Within r²SCAN+rVV10, MoO2Cl2·H2O (No. 31) is found to have a calculated least direct gap of 2.66 eV.
ThIr3B (No. 221) was studied in r²SCAN, where its energy of formation equals -0.7 eV per atom.
Within DFT-LDA, η-MgZn2 (P63/mmc) is found to have a volume of 15 Å³ per atom. In experiments on it, the volume is 16.23 Å³/atom (diffraction).
KSb3O4I2 (P1) was studied in r²SCAN, where its volume equals 25 Å³ per atom.
Within derived from a calculation of effective masses (r²SCAN on HSE06+D3's structure, without spin-orbit coupling), molybdenum ditelluride (MoTe2) (No. 194) is found to have a mean hole mass within the layers in r2SCAN of 1.01 mₑ.
TaNbS4 (P-3m1) was studied in r²SCAN, where its share of sunlight that a flat surface absorbs equals 57 %, its plasmonic quality −ε1/ε2 at 633 nm equals 0.10, its reflectance at 633 nm equals 44 %, its transmittance of daylight through a film 10 nm thick equals 63 %, its contrast of the reflectance between polarisations at 633 nm equals 30 points and its ratio of the second-greatest to the greatest of the three principal plasma energies equals 1.
Tl3TmU3O12 (No. 166) was studied in HSE, where its bulk modulus in HSE06 equals 134 GPa, its shear modulus in HSE06 equals 64 GPa and its Young's modulus in HSE06 equals 165 GPa.
InGa2AsTe3 (Cm) was studied in r²SCAN+rVV10, where its volume equals 30 Å³ per atom.
Within r²SCAN, Ta2V3Ga (No. 166) is found to have a Fermi velocity of 2.90 10⁵ m/s.
Na2MgSnS4 (No. 121) was studied in r²SCAN, where its largest coupling of a longitudinal thickness vibration equals 3.3 %, its largest longitudinal piezoelectric strain coefficient equals 19.7 pC/N, its largest longitudinal piezoelectric stress coefficient equals 0.32 C/m², its largest longitudinal piezoelectric voltage coefficient equals 310.0 mV m/N, its hydrostatic piezoelectric coefficient equals 0.0 pC/N and its largest piezoelectric shear coefficient equals 47.9 pC/N.
ScZrTc4 (No. 216) was studied in r²SCAN, where its volume equals 17 Å³ per atom.
lithium bismuthate (LiBiO3) (No. 62) was studied in r²SCAN, where its net moment equals 0.0 μB per atom.
PaP (Fm-3m) was studied in GGA-PBEsol, where its resistivity at 300 K of a square wire 8 nm wide equals 18.5 μΩ cm.
Within r²SCAN, from the Fermi surface, Os2BeSi (Fm-3m) is found to have a mean plasma frequency of 8.93 eV.
Within r²SCAN, CsNa2 (No. 74) is found to have a phonon-limited resistivity at 300 K along the best direction in r2SCAN of 35.37 μΩ cm, a ratio of the highest to the lowest resistivity by direction in r2SCAN of 1.22, a phonon-limited resistivity at 77 K by Ziman's formula in r2SCAN of 8.83 μΩ cm, a rise of the phonon-limited resistivity with temperature at 300 K in r2SCAN of 0.339 % per K, a Drude lifetime of the electrons at 300 K in r2SCAN of 17.6 fs and a plasma energy in r2SCAN of 2.69 eV.
NaLaSnSe4 (Ama2) was studied in r²SCAN+rVV10, where its density equals 5.08 g/cm³ and its cohesive energy equals 4.14 eV/atom.
Within GGA-PBEsol, Cu2Sb (P4/nmm) is found to have an energy of formation of 0.0 eV per atom. When it is measured, the formation enthalpy is -11.7 kJ/mol, or -0.0404 eV/atom (298 K).
LiCa2Mg3 (No. 194) was studied in r²SCAN, where its net moment equals 0.0 μB per atom.
Cs2CaGeI6 (Amm2) was studied in HSE06 with spin-orbit coupling, where its band gap with spin-orbit coupling in HSE06 equals 1.91 eV, its spin splitting at the valence edge in HSE06 equals 4 meV, its Rashba coefficient of the valence edge in HSE06 equals 0.28 eV Å, its share of the valence edge's spins on one axis in HSE06 equals 100 %, its overall share of the valence edge's spins on one axis in HSE06 equals 100 % and its spin splitting at the conduction edge in HSE06 equals 10 meV.
Within GGA-PBEsol, VSiAs (P4/nmm) is found to have a resistivity at 300 K of 27 μΩ cm.
LaPd3Be (No. 221) was studied in GGA-PBEsol, where its calculated band gap equals 0.0 eV.
LiAl(CN2)2 (No. 15) was studied in HSE, where its calculated least direct gap equals 4.63 eV.
Within r²SCAN with the coupling to phonons, NaPdTe (No. 216) is found to have a Sommerfeld coefficient γ in r2SCAN of 7.13 mJ/(mol K²).
ordered In1.5Al0.5Se3 (No. 1) was studied in GW (G₀W₀@r²SCAN), where its calculated band gap equals 2.4 eV.